Simulation summary

At the PBEsol level, KInCl3 (R3) (+0.5% biaxial strain in the (0001) plane) (remark: without LO-TO splitting) shows a highest optical phonon frequency at Γ of 248 cm-1.
At the PBEsol level, cobalt diboride (Pmmn, #59) shows a ρ_calc of 5.852 g/cc, an average nearest-neighbor distance of 1.858 Å, an a of 2.865 Å, a lattice constant b of 4.317 Å, a c of 3.697 Å and a mean bond length between the Co site and its 8 nearest neighbours of 2.051 Å.
According to r2SCAN, Pb4Bi2O (I4/mmm) (on the lattice of Ca4Bi2O) has an average nearest-neighbor distance of 2.700 Å and a mean radius of the first coordination shell around the lead site of 2.498 Å.
At the PET-MAD-S 1.6 (machine-learned potential) level, Ga₂Al₄PNAs₄ (Cm, #8) (sheared by +3% between the [001] and [010] axes) shows a strain energy of 2.923 meV per atom and a shear stress τ of 1.585 GPa.
According to PET-MAD-S 1.6+D3(BJ) (machine-learned potential), TeAsCl (P6₃mc, #186) (uniaxial [11̄00] strain of -1.2%) has a lowest optical phonon frequency at Γ (imaginary shown as negative) of 27.16 cm-1.
According to LAK, TiV₂Ru (F4̄3m, #216) (at a pressure of 3 GPa) has an electronic density of states near the Fermi level (within about 0.2 eV) of 1.220 states/eV per atom and a mean Fermi speed of 3.473 10⁵ m/s.
At the PBEsol level, Ba₂PbSnSe₃S (Pm, #6) shows a VRH shear modulus G of 20.47 GPa, a VRH-averaged elastic modulus E of 52.79 GPa, a Poisson's ratio from the Hill-averaged bulk and shear moduli of 0.289, a polycrystalline longitudinal sound velocity of 3.426 km s⁻¹ and a polycrystalline transverse sound velocity of 1.865 km s⁻¹.
According to PET-MAD-S 1.6 (machine-learned potential), RbLi₂SbBr₆ (R3̄, #148) (ε_biax = -0.8% in the (0001) plane) has a cell volume per atom of 34.0 Å³ per atom.
At the vdW-DF-cx level, SnBi₂Se₂Te₂ (R3m, #160) (ε_biax = +1.6% in the (0001) plane) shows a cell volume per atom of 31.9 Å³ per atom.
When In2S3 (I41/amd) is measured, the formation enthalpy is -355.6 kJ/mol, or -0.7371 eV/atom (298 K). According to r2SCAN, indium sulfide (C2/m, #12) has a formation energy from the elements of -0.76 eV atom⁻¹.
According to r2SCAN+D3(BJ)-ATM+SOC, HfSeTe (P3m1) (at 1.5 GPa) has a cell volume per atom of 26.8 Å³ per atom.
According to r2SCAN, InAl₃P₃As (Pmm2, #25) (at a pressure of 3 GPa) has an ε(0) of 10.1.
At the r2SCAN level, B5P3AsSb (R3m) shows a formation energy from the elements of -0.14 eV atom⁻¹.
According to r2SCAN+rVV10, magnesium orthovanadate (Cmce, #64) (ε_biax = +1% in the (100) plane) has a cell volume per atom of 11.0 Å³ per atom.
In the lab, unstrained SnO2 (rutile, P42/mnm) shows a band gap of 3.59 eV. According to PBEsol, tetragonal rutile tin dioxide (sheared by +1.2% between the [001] and [110] axes) has a calculated band-gap energy of 0.92 eV.
At the LDA level, CaSF (C2/m, #12) (remark: doubtful) shows a mh* (harmonic average over directions) of 1.016 m_e.
According to r2SCAN, Rh₄NiAu (P4/mmm, #123) has a cell volume per atom of 13.9 Å³ per atom.
At the MACE-MPA-0 (machine-learned potential) level, Ta₂W₃Ti₄ (P3̄m1, #164) shows a lowest optical phonon frequency at Γ (imaginary shown as negative) of 61.13 cm-1.
At the DD-r2SCANH+SOC level, InAlTe3 (Cmc21) shows a calculated direct gap Eg,dir of 1.377 eV.
According to optB86b-vdW, Co₄CuAgAl₄ (Pm, #6) (remark: doubtful: it includes the strain energy of another functional's geometry) has a formation energy from the elements of -0.09 eV atom⁻¹.
According to PBEsol, ScLaPt2Al2 (P-3m1) has an electronic density of states near the Fermi level (within about 0.2 eV) of 0.686 states/eV per atom, a VRH shear modulus G of 22.49 GPa, a VRH-averaged elastic modulus E of 62.93 GPa, a stiffness matrix element C11 of 195.4 GPa, a stiffness matrix element C12 of 107.0 GPa and a stiffness matrix element C13 of 69.94 GPa.
According to PBEsol, BaLa₂Cu (P4mm, #99) has an electronic density of states near the Fermi level (within about 0.2 eV) of 1.216 states/eV per atom, a mean Fermi speed of 2.984 10⁵ m/s, a VRH shear modulus G of 15.56 GPa, a VRH-averaged elastic modulus E of 38.79 GPa, a stiffness matrix element C11 of 53.55 GPa and a stiffness matrix element C12 of 10.90 GPa.
According to r2SCAN, W₃Te (Pm3̄n, #223) has an electronic density of states near the Fermi level (within about 0.2 eV) of 0.598 states/eV per atom.
According to HSE06, HgCu (P-6m2) (remark: doubtful: it includes the strain energy of another functional's geometry) has a formation energy from the elements of 0.15 eV atom⁻¹.
At the HSE06 level, BaV2PdO8 (P-3) (+1% biaxial strain in the (11-20) plane) shows a calculated direct gap Eg,dir of 3.442 eV.
At the sX-LDA level, SrCaSSe (R3m, #160) shows a calculated band-gap energy of 2.71 eV.
At the LDA level, Ca₄Ru (Pm3̄m, #221) (remark: doubtful: it includes the strain energy of another functional's geometry) shows a formation energy from the elements of 0.18 eV atom⁻¹.
According to MACE-MPA-0 (machine-learned potential), Pb2GeSiS8 (C2/m) (remark: without LO-TO splitting) has a highest optical phonon frequency at Γ of 354 cm-1.
At the PBEsol level, MgHgZnSe3 (P3m1) shows a VRH shear modulus G of 17.16 GPa, a VRH-averaged elastic modulus E of 46.46 GPa, a stiffness matrix element C11 of 80.68 GPa, a stiffness matrix element C12 of 41.50 GPa and a stiffness matrix element C13 of 36.38 GPa.
According to PET-MAD-S 1.6 (machine-learned potential), Ti6CN5 (P-31m) (remark: without LO-TO splitting) has a highest optical phonon frequency at Γ of 723 cm-1.
As measured, Sr3Fe2O5 (Immm) has a = 3.517, b = 3.954, c = 20.917 Å (synchrotron powder X-ray diffraction, on the paper's own axes). At the r2SCAN level, Sr₃Fe₂O₅ (Immm, #71) shows an a of 3.537 Å, a lattice constant b of 3.931 Å, a c of 20.66 Å, a ρ_calc of 5.256 g/cc, an average nearest-neighbor distance of 2.148 Å and a minimum distance from Fe to its nearest neighbors of 1.966 Å.
At the LDA level, Ba₃Fe₂PbO₉ (P3̄m1, #164) (remark: not the ground state; doubtful: it includes the strain energy of another functional's geometry) shows a formation energy from the elements of -2.18 eV atom⁻¹.